Calculated properties

GW (G₀W₀@PBEsol) gives MoSSe (#187) (under uniaxial strain of -2.4% in the [1-100] direction, other dimensions fixed) a computed smallest direct gap of 1.536 eV.
GW (G₀W₀@PBE) gives wurtzite GaN (ε_biax = -2% in the (0001) plane) a computed smallest direct gap of 2.969 eV. Experiment gives unstrained GaN (P63mc) a band gap of 3.34 eV.
LDA predicts that PbSn4GeTe6 (#12) (remark: doubtful: the gap is so narrow that the bands may be crossed or inverted) has a computed smallest direct gap of 0.058 eV.
PBEsol predicts that anatase HfO2 (I41/amd) has a computed smallest direct gap of 4.645 eV. In the lab, HfO2 (monoclinic, P21/c) shows a smallest direct gap of 5.61 eV (powder, 300 K, diffuse reflectance).
GW (G₀W₀@PBE) gives ZrHfS2Se2 (#5) a computed smallest direct gap of 3.173 eV.
revPBE predicts that NbLiO3 (#99) (remark: doubtful: it relaxed to a cell whose proportions differ from the given one's by over 8%) has a computed smallest direct gap of 2.743 eV. When NbLiO3 (R3c) is measured, the smallest direct gap is 4.3 eV (single crystal, 298 K, direct transition).
PBE gives NbScSr3O7 (#107) a computed smallest direct gap of 0.612 eV.
RPBE predicts that NbTaK2O6 (#160) has a computed smallest direct gap of 2.288 eV.